First-principles data

HSE06 predicts that the (110) surface of Ta5VMo4 (space group P4/mmm) (4.5 Å film) has a calculated energy gap of 0.00 eV. HISS predicts that the (11-20) ordered HfSb0.5As0.25P0.25 surface (space group P-3m1) (3.8-Å-thick slab) has a calculated energy gap of 0.00 eV. HSE06 predicts that the (110) surface of Ag7Al3 (space group Pmm2) (9.4 Å film) has a work function φ of 4.44 eV. r²SCAN predicts that the (1 0 0) AcOCl surface (space group P4/nmm) (4.2-Å-thick slab) has an electron affinity χ of 1.78 eV. PBEsol gives neutral interstitial hydrogen in KAgRuF6 (space group P312) (27-site supercell, all Δμ = 0 relative to the elemental phases) an E_f of -0.23 eV. N12 gives the (0 0 1) V3WCr surface (space group C2/m) (17.5-Å-thick slab) (remark: doubtful: it includes the strain energy of another functional's geometry) a specific surface energy of 3.16 J/m^2. HSE12s+SOC predicts that a 2D slab of ScTeSe4 (space group C2/m) (3-layer) has a calculated energy gap of 0.00 eV. r²SCAN gives Fe substituting for Al (site 3 of 3) in TiAl2 (space group Cmmm) (1 in 24) an energy of substitution of 0.79 eV. PBEsol gives Lu substituting for Y in YSc2AlC (space group P4/mmm) (1 in 8) (remark: doubtful: the average over energy may be far from the value at the Fermi level itself, and can even change the other way) a DOS within ~0.4 eV of EF of 0.452 states/eV per atom. MACE-MPA-0 (machine-learned potential) gives a lead atom occupying an indium lattice site in Sc6In2O (space group Fm-3m) (site fraction 1/8) an energy of substitution of 0.20 eV. HSE06 predicts that HgGeS (space group P3m1) (remark: doubtful: it includes the strain energy of another functional's geometry) has a ΔHf of -0.12 eV/atom. PBEsol predicts that a neutral vacancy on the nitrogen sublattice (site 3 of 8) in ordered In0.125Ga0.75Al0.125N (space group P3m1) (48-site supercell, all Δμ = 0 relative to the elemental phases) has an E_f of 3.64 eV. PBEsol predicts that SmRh (space group Pm-3m) has a cell parameter a of 3.417 Å, a density of 10.54 g cm⁻³, a mean nearest-neighbour distance of 2.960 Å and a mean Sm–neighbor distance (8 nearest neighbors) of 2.960 Å. Experimentally, it has a = 3.466 Å (diffraction). HSE06 gives the (0 1 0) TiIrGe surface (space group Pnma) (5.9-Å-thick slab) a work function φ of 4.43 eV. PBEsol predicts that a neutral vacancy on the hafnium sublattice (next to 3 P) in ordered Hf2BiAs0.5P0.5 (space group P-3m1) (32-atom supercell) has a DOS within ~0.4 eV of EF of 0.468 states/eV per atom. PBEsol+SOC gives the (10-10) NpIrSn surface (space group P-62m) (6.3-Å-thick slab) a work function φ of 3.34 eV.